Sn2TiSe4Te2 in C2/m, monoclinic, under 6 GPa
functional: r²SCAN+D3(BJ)
remark: without LO-TO splitting
highest phonon wavenumber at q = 0 (without LO–TO splitting): 276 cm⁻¹

SrLaAgSeTe2 in Cmcm
functional: LDA
remark: doubtful: it includes the strain energy of another functional's geometry
formation energy: -1.35 eV per atom

Y6AsPS4 in C2/m, monoclinic
functional: PET-OMat-S (machine-learned potential)
formation energy: -1.91 eV per atom

NaCd2AlS4 in I-42m, tetragonal
functional: r²SCAN
conduction-band effective mass: 0.23 mₑ

Bi2ScAlO6 in R3, rhombohedral
functional: LDA
remark: doubtful
harmonic average of the effective mass of holes over crystal directions: 1.990 mₑ

Sc3Ni2Ga in P4/mmm
functional: r²SCAN
ρλ along the c-axis: 13.81 10⁻¹⁶ Ω m²

W2IrRu in I4/mmm, tetragonal
functional: RPA@r²SCAN
formation energy: -0.12 eV per atom

SrPt2GaAl in I-4m2
functional: HSE
remark: without LO-TO splitting
highest phonon wavenumber at q = 0 (without LO–TO splitting): 271 cm⁻¹

In4Sb3P in Cm, on the lattice of In4As3P
functional: r²SCAN
mean nearest-neighbour distance: 2.587 angstrom
average Sb-site bond length (4 nearest neighbors): 2.692 angstrom

ordered Hg0.5Zn0.5S in Pmn2_1, orthorhombic
functional: Stillinger-Weber (force field)
average volume per atom: 22.3 A^3/atom

Tl2ICl in Amm2
functional: LDA
harmonic average of the effective mass of holes over crystal directions: 0.299 mₑ

Al2SbAs in P-4m2, 1 + 1 superlattice
functional: PBEsol+D3(BJ)
remark: doubtful: it includes the strain energy of another functional's geometry
formation energy: -0.16 eV per atom

TiCuB in Cmcm, -0.75% biaxial strain in the (001) plane
functional: r²SCAN
calculated band gap: 0.00 eV

MnAu5 in Cmmm, orthorhombic
functional: PET-OMat-S (machine-learned potential)
remark: without LO-TO splitting
highest phonon wavenumber at q = 0 (without LO–TO splitting): 158 cm⁻¹

Sc3LaAl8 in P3m1, trigonal
functional: LDA
near-Fermi-level density of states (DOS, window half-width ≈ 0.4 eV): 0.626 states/eV per atom

Ga3SbNAs3 in Pmm2
functional: GGA-PBEsol
remark: without LO-TO splitting
highest phonon wavenumber at q = 0 (without LO–TO splitting): 400 cm⁻¹

MgSiO3 in R32, rhombohedral, under 2 GPa
functional: GGA-PBEsol
lowest ω_opt(Γ) (< 0 if imaginary): 224.4 cm⁻¹
κl,avg (300 K): 18.54 W/(m K)
phonon thermal conductivity perpendicular to the c-axis at room temperature: 16.60 W/(m K)
κph ∥ c at room temperature: 22.43 W/(m K)
average lattice thermal conductivity of the isotopically pure crystal at room temperature: 18.77 W/(m K)
experiment: MgSiO3 (enstatite, Pbca) at ambient pressure: thermal conductivity = 4.34 W/(m K) (293 K)

ordered Sn0.4Ge0.6 in Imma, orthorhombic
functional: LDA
average volume per atom: 26.2 A^3/atom

In2GaAl2P5 in I-4m2, tetragonal, +1.5% [110]/[001] shear strain
functional: r²SCAN
lowest ω_opt(Γ) (< 0 if imaginary): 61.67 cm⁻¹
⟨ε∞⟩: 8.592
mean long-wavelength refractive index: 2.931

BaCaBiBr in R-3m
functional: r²SCAN
conduction-band effective mass: 0.67 mₑ

GeIrF6 in R-3, rhombohedral
functional: GGA-PBEsol
crystallographic density Dx: 5.742 g/cm³
mean nearest-neighbour distance: 1.982 angstrom
cell length c: 14.21 angstrom

In4As3Bi in P-43m
functional: GGA-PBEsol
lowest ω_opt(Γ) (< 0 if imaginary): 35.43 cm⁻¹

ordered Ga0.5Al0.5N in P4/mmm, tetragonal, ε_[100] = -3%, uniaxial
functional: SCAN0
calculated lowest direct band-gap energy E_dir: 4.914 eV

Zn3Ga5 in R-3m, rhombohedral
functional: MACE-MPA-0 (machine-learned potential)
B0: 51 GPa

BaIr2Cu in R3m, rhombohedral
functional: WC
remark: doubtful: it includes the strain energy of another functional's geometry
formation energy: -0.09 eV per atom

KRbS in P6_3/mmc, hexagonal
functional: AM05
calculated lowest direct band-gap energy E_dir: 1.886 eV

HgPdAu6 in I4/mmm
functional: HSEsol
average volume per atom: 16.9 A^3/atom

ordered CaS0.5Se0.5 in P4/mmm, tetragonal
functional: LAK
calculated band gap: 2.94 eV

In3Te4 in R-3m, rhombohedral, ε_[1-100] = -0.75%, uniaxial
functional: r²SCAN+D3(BJ)
a-axis length: 4.248 angstrom
cell length c: 41.39 angstrom
crystallographic density Dx: 6.552 g/cm³
mean nearest-neighbour distance: 2.924 angstrom
shortest In–X distance (X in the first shell): 2.857 angstrom
largest In–ligand distance in the first coordination shell: 3.222 angstrom
experiment: unstrained In3Te4 (hR7, R-3m): a = 4.27, c = 40.9 Å

Ag2InScSe3S in P1, triclinic
functional: GGA-PBEsol
formation energy: -0.67 eV per atom

SrI2 in P-62m, hexagonal
functional: r²SCAN+D3(BJ)-ATM
average volume per atom: 37.8 A^3/atom
experiment: SrI2 (Pbca): volume = 41.45 Å³/atom (diffraction)

CuHg2GaTeS3 in P1, triclinic
functional: r²SCAN
average volume per atom: 24.1 A^3/atom